MgZn2SSe2 (space group I-4m2) / PBE / me* 0.15 m_0
Ga1 H1 Si1 Sr1 (space group P3m1) / PBEsol (remark: doubtful: the gap is so narrow that the bands may be inverted) / me* 0.29 m_0
cubic perovskite KMgH₃ / PBEsol / me* 0.35 m_0
As1 B4 N3 (space group P4̄3m) / PBE / me* 0.35 m_0
O8 Sc1 Ta2 Y1 (space group P2) / PBEsol (remark: doubtful) / me* 1.75 m_0
diamond (C), +1.6% uniaxial strain along [001] / PBE+D4 / me* 0.40 m_0 [experimental value: unstrained C (diamond, Fd-3m): electron mass = 0.386 m_e (single crystal, conductivity, time-resolved cyclotron resonance)]
zinc-blende GaP (space group F4̄3m), +1.5% biaxial strain in the (001) plane / PBEsol (remark: doubtful: the k-points may have missed a band edge, or a crossing of bands) / me* 0.31 m_0 [experimental value: unstrained GaP (F-43m): electron mass = 0.35 m_e (298 K)]
ordered In₀.₅Al₀.₅P (space group P4̄m2), +2.4% biaxial strain in the (100) plane / PBE+D3(BJ) (remark: doubtful) / me* 0.19 m_0
Ga1 N2 Y1 (space group P4̄m2) / PBE / me* 0.23 m_0
B1 ZnO, at 6 GPa / WC / me* 0.20 m_0 [experimental value: ZnO (P63mc) at ambient pressure: electron mass = 0.29 m_e (single crystal, polaron mass, nearly isotropic, cyclotron resonance)]
2H-SnS₂ (space group P3̄m1), +0.75% biaxial strain in the (0001) plane / PBE+D3(BJ) / me* 0.38 m_0
wurtzite BeSe (space group P63mc) / PBEsol / me* 0.39 m_0
ordered Sc₀.₅Ga₀.₅N (space group P3m1) / PBEsol / me* 0.22 m_0
NaSbF6 (space group Fm-3m), +3% uniaxial strain along [111] / r²SCAN / me* 0.89 m_0
Al1 Cd1 In1 Se4 (space group I4̄) / PBEsol / me* 0.14 m_0
Cu1 In1 S2 (space group R3̄m) / PBEsol (remark: doubtful) / me* 0.21 m_0 [experimental value: Cu1 In1 S2 (I-42d): electron mass = 0.16 m_e]
GaAlN2 (space group I-42d) / PBEsol / me* 0.24 m_0
Ge1 Pd1 Ti1 (space group F4̄3m) / rSCAN / me* 1.17 m_0
ordered Sc₀.₅Al₀.₅N (space group P3m1), -3% biaxial strain in the (0001) plane / LAK (remark: doubtful) / me* 0.89 m_0
Sr4Cl7F (space group P-43m) / LDA / me* 0.43 m_0
Mg1 O3 Zn2 (space group I4/mmm), -0.75% uniaxial strain along [001] / PBEsol / me* 0.23 m_0
zinc-blende Si₀.₅Ge₀.₅, +0.5% biaxial strain in the (001) plane / PBEsol / me* 0.28 m_0
ordered Mg₀.₅Zn₀.₅O (space group P6̄m2), -2% biaxial strain in the (0001) plane / PBE / me* 0.25 m_0
B3 In1 N4 (space group P4̄3m), -0.75% biaxial strain in the (001) plane / PBEsol / me* 0.97 m_0
B3NP2 (space group Imm2) / PBE / me* 0.38 m_0
zinc-blende AlP, -1% biaxial strain in the (001) plane / revPBE+D3 / me* 0.33 m_0
Cd1 S2 Sn1 (space group R3m) / PBEsol / me* 0.51 m_0
ordered GeS₀.₅Te₀.₅ (space group R3m), +1% biaxial strain in the (0001) plane / GLLB-SC / me* 0.32 m_0
B1 CaS, +2.4% uniaxial strain along [001] / PBEsol (remark: doubtful) / me* 0.41 m_0
ordered Sc₀.₇₅Al₀.₂₅N (space group I4/mmm), +1% biaxial strain in the (001) plane, other dimensions held / LAK / me* 0.31 m_0
Hf1 Pd1 Si1 (space group F4̄3m) / LDA / me* 0.66 m_0
tetragonal PbTiO3 (space group P4mm), +1% biaxial strain in the (001) plane / PBEsol (remark: doubtful) / me* 0.78 m_0